Calculations on SnSSe in P63mc with PBEsol yield a density of electronic states g(E) within roughly 0.2 eV on either side of the Fermi level of 0.392 states/eV per atom. Calculations on PbZn2PAs in #99 with PBE yield an average volume per atom of 24.2 Å³/atom. With PBE, we obtain for ScAlN2 in C2/m (+1.6% biaxial strain in the (010) plane) an a-axis length of 16.10 Å, a b of 3.033 Å, a lattice constant c of 5.404 Å, a density of 3.991 g/cm³, an average nearest-neighbor distance ⟨dNN⟩ of 2.129 Å and a smallest first-neighbour distance of nitrogen of 2.058 Å. With PET-OMAD-S (machine-learned potential), we obtain for InGa3B2P6 in P3m1 a bulk modulus B0 of 91 GPa. Calculations on CuO in P63mc with SevenNet-l3i5 (machine-learned potential) yield an average volume per atom of 11.7 Å³/atom. Experimentally, CuO (C2/c) has a volume of 10.13 Å³/atom (diffraction). With RPBE, we obtain for MnGeO4 in #65 (remark: not the ground state) a maximum local spin moment of 2.664 Bohr magnetons. With r2SCAN, we obtain for Ba3ZrTi2O9 in #35 ((100) biaxial strain, ε∥ = +1.6%, ε⊥ = 0) a calculated smallest direct gap of 2.759 eV. With PBE+D3(BJ), we obtain for Pt3SSe5 in R3 (+1.5% biaxial strain in the (0001) plane) (remark: doubtful) a density of electronic states g(E) within roughly 0.2 eV on either side of the Fermi level of 0.210 states/eV per atom. Calculations on IrCS4 in P21/c (-1.5% uniaxial strain along [100]) with PET-MAD-S 1.6 (machine-learned potential) yield an average volume per atom of 17.9 Å³/atom. With vdW-DF, we obtain for ordered Hf0.5Zr0.5O2 in #115 (at a pressure of 9 GPa) (remark: without LO-TO splitting) a highest Γ-point phonon frequency of 661 cm-1. Calculations on ordered AlP0.6As0.4 in #160 with MACE-MPA-0 (machine-learned potential) yield a shear modulus (VRH average) of 40.01 GPa, an E_VRH of 104.6 GPa, a stiffness matrix element C11 of 152.8 GPa, a stiffness matrix element C12 of 63.72 GPa, a stiffness matrix element C13 of 53.92 GPa and a stiffness matrix element C33 of 166.6 GPa. Calculations on PtAl3 in #166 with PBEsol yield a density of 7.353 g/cm³, an average nearest-neighbor distance ⟨dNN⟩ of 2.636 Å, an a-axis length of 2.950 Å, a lattice constant c of 24.82 Å and a ⟨dNN⟩ (Pt site, 6-fold coordination) of 2.593 Å. Calculations on Ba2Co3P4 in Ibam with PBE yield an a-axis length of 10.87 Å, a b of 13.70 Å and a lattice constant c of 5.216 Å. With HSE06@PBE, we obtain for SnGeSi2O8 in Cmm2 (-2% uniaxial strain along [100]) a calculated band gap Eg of 4.11 eV. Calculations on CuAlAsCl in #160 (-2.4% (0001) biaxial strain) with PBEsol yield a direction-averaged hole mass mh (harmonic mean) of 0.306 m_0, a strain energy per atom of 10.09 meV/atom and a ⟨σ∥⟩ (tension positive) of -3.148 GPa. Calculations on W2GeSi3 in I41md with MACE-MPA-0 (machine-learned potential) yield a bulk modulus B0 of 270 GPa. Calculations on GaBNP in #38 with r²SCAN+rVV10 yield an average volume per atom of 15.7 Å³/atom. With RPBE, we obtain for W3MnCo4P4 in Pm (+1.6% biaxial strain in the (010) plane) a density of electronic states g(E) within roughly 0.4 eV on either side of the Fermi level of 0.706 states/eV per atom, a spin polarization near EF of -3.09 % and a maximum local spin moment of 2.934 Bohr magnetons. With SevenNet-l3i5 (machine-learned potential), we obtain for Mg4Cu3O7 in R-3m (remark: without LO-TO splitting) a highest Γ-point phonon frequency of 600 cm-1. Calculations on In3P2As in P3m1 with PET-OMAD-S (machine-learned potential) yield an average volume per atom of 26.3 Å³/atom. Calculations on MgCd2Te3 in #156 ((0001) biaxial strain, ε∥ = +2%, ε⊥ = 0) with PBEsol yield a strain energy per atom of 6.987 meV/atom and a ⟨σ∥⟩ (tension positive) of 1.698 GPa. With PBE, we obtain for Ru4NiSi10 in #87 an average volume per atom of 14.2 Å³/atom. With r²SCAN+SOC, we obtain for KCdSb in #129 (+1.5% [110] uniaxial strain) a strain energy per atom of 0.838 meV/atom and a uniaxial stress (tension positive) of 0.548 GPa. Calculations on a 2D sheet of Bi2S3 (under an in-plane biaxial strain of +3.6%) with PBE yield a strain energy per atom of 19.23 meV/atom and a mean normal membrane stress (tension positive) of 2.966 N/m.